When Cs<sub>3</sub>(OH)<sub>3</sub>·2H<sub>2</sub>O (Pm, No. 6) is calculated with r2SCAN+rVV10, the V/N is 13.7 Å³/atom.

When HfMg<sub>2</sub>Ni<sub>3</sub> (P-3m1, No. 164) is calculated with r²SCAN, the magnetization M is 0.00 μB/atom.

We ran GGA-PBE on B<sub>8</sub>Fe<sub>3</sub>Nb<sub>7</sub> (P6/mmm, No. 191) and found that its ΔH<sub>f</sub> is -0.68 eV per atom.

We ran r2SCAN+rVV10 on Na8O(O2)(OH)4 (C2/m) and found that its V/N is 11.2 Å³/atom.

We ran r²SCAN on B<sub>2</sub>C<sub>2</sub>La (P4/mbm, No. 127) and found that its V/N is 11.6 Å³/atom. Experiment gives B2C2La (P4/mbm) a volume of 11.55 Å³/atom (diffraction).

When BaP<sub>6</sub>Te (P2<sub>1</sub>/m, No. 11) is calculated with HSE, the computed E<sub>g</sub> (direct) is 2.11 eV.

When Ba<sub>2</sub>CuGe<sub>2</sub>Ir (P2<sub>1</sub>, No. 4) is calculated with GGA-PBE, the ΔH<sub>f</sub> is -0.52 eV per atom.

When HORb (Cmc2<sub>1</sub>, No. 36) is calculated with r2SCAN+D3, the crystallographic density D<sub>x</sub> is 3.70 g/cm3 and the ΔE vs. competing phases is -196 meV/atom. When HORb (P21/m) is measured, the density is 3.203 g/cm³ (284 K).